Simulation summary

With DFT-r2SCAN, we obtain for Ga$_{3}$Al$_{2}$P$_{4}$As [R3m, #160] a volume of 20.8 Å3/atom.
With PET-OMAD-S (machine-learned potential), we obtain for AuSn4InSb4 [P2] (at 6 GPa) a volume of 24.3 Å3/atom.
With DFT-PBEsol, we obtain for Fe$_{7}$Ga$_{3}$ [C2/m, #12] a volume of 11.7 Å3/atom.
With OFR2, we obtain for NbCu$_{2}$ [P6/mmm, #191] a volume of 13.3 Å3/atom.
With DFT-PBEsol, we obtain for rhombohedral Bi a volume of 34.4 Å3/atom. In experiments on Bi (R-3m), the volume is 35.39 Å³/atom (diffraction).
With DFT-r2SCAN, we obtain for MgZr$_{2}$Mo [P4/mmm, #123] (+0.75% uniaxial strain along [001]) a volume of 20.7 Å3/atom.
With DFT-r2SCAN, we obtain for CaAg$_{6}$Ge$_{2}$ [P4/mmm, #123] (-2% biaxial strain in the (001) plane) a volume of 18.9 Å3/atom.
Calculations on ScSbLa2O6 [R3] with DFT-r2SCAN yield a volume of 14.4 Å3/atom.
Calculations on Ga$_{3}$Al$_{2}$AsNP$_{3}$ [C222$_{1}$, #20] with DFT-r2SCAN yield a volume of 18.4 Å3/atom.
With DFT-r2SCAN, we obtain for PbCO$_{3}$ [Pmmn, #59] a volume of 12.4 Å3/atom. Experiment gives PbCO3 (Pnma) a volume of 13.54 Å³/atom (diffraction).
Calculations on Ba$_{6}$Mn$_{2}$N$_{6}$O [R$\bar{3}$, #148] with PET-OMat-S (machine-learned potential) yield a volume of 21.6 Å3/atom.
Calculations on Hf2N2O [I4/mmm] with SevenNet-l3i5+D3(BJ) (machine-learned potential) yield a volume of 17.2 Å3/atom.